Computed values

MS-B86bl predicts that W4TaMo (Cmmm) has a density of states within about 0.2 eV of the Fermi level of 0.387 states/eV per atom. HSE06 gives TaAlBa2O6 (Fm-3m) (at 8 GPa) a computed smallest direct gap of 5.240 eV. PBEsol+DMFT predicts that Sn2Ru3CoMn2 (Fmmm) has a largest lasting moment of a d shell in the paramagnet of 3.614 μB and a largest instantaneous moment of a d shell of 3.772 μB. WC gives KNa2Au3BiSb (R3m) a formation energy of -0.34 eV/atom. PBEsol gives Bi2Ba3 (P-3m1) (on the lattice of Sr3Bi2) a lowest optical phonon at the zone centre (negative if imaginary) of 51.36 cm⁻¹. r²SCAN-L gives ZnNi6Mo (P4/mmm) (remark: doubtful: the average over energy may be far from the value at the Fermi level itself, and can even change the other way) a density of states within about 0.2 eV of the Fermi level of 0.429 states/eV per atom. Experiment gives BeSO4 (I-4) at ambient pressure a volume of 11.59 Å³/atom (diffraction). AM05 predicts that α-BeSO4 (at 4.5 GPa) has a volume of 10.7 Å³/atom. MACE-MPA-0 (machine-learned potential) gives La3In2Al (P-3m1) a volume of 29.8 Å³/atom. PBEsol gives Ni3Rh (I4/mmm) a longitudinal speed of sound in a polycrystal of 6.125 km/s, a transverse speed of sound in a polycrystal of 3.283 km/s and an elastic Debye temperature of 486.5 K. Measurements on Au3Zn (Cmce) find a volume of 16.26 Å³/atom (diffraction). HSE06 predicts that Au3Zn (P-6m2) has a volume of 16.8 Å³/atom. Stillinger-Weber (force field) predicts that ordered HgS0.4Te0.6 (R3m) has a lowest optical phonon at the zone centre (negative if imaginary) of 23.23 cm⁻¹. In experiments on GaSe (P63/mmc), the volume is 24.24 Å³/atom (diffraction). vdW-DF2 gives β-GaSe (P63/mmc) a volume of 28.2 Å³/atom. r2SCAN gives ordered ZnPbAs0.5PSb0.5 (C2) a lowest optical phonon at the zone centre (negative if imaginary) of 50.57 cm⁻¹. HSE06 predicts that Ga5NAs4 (I-4m2) has a volume of 20.1 Å³/atom. PBEsol predicts that AgRuSc2C (P4/mmm) has an elastic constant C33 of 440.4 GPa, an elastic constant C44 of 52.09 GPa, a Drude plasma energy (mean over directions) of 3.906 eV, a Drude plasma energy (in the basal plane) of 3.571 eV, a Drude plasma energy (along c) of 4.503 eV and a resistivity times mean free path, ρλ (mean over directions) of 13.46 10⁻¹⁶ Ω m². PET-MAD-S 1.6 (machine-learned potential) gives NaScSSe (R3m) a volume of 24.0 Å³/atom.